First-principles data

| formula | theory | static dielectric constant ε$_{0}$ | experimental value |
|---|---|---|---|
| corundum-type Ga$_{2}$O$_{3}$ | r2SCAN+rVV10 | 14 | Ga2O3 (alpha, corundum, R-3c): static permittivity = 18.01 (film, along c, 300 K, infrared ellipsometry with LST relation) |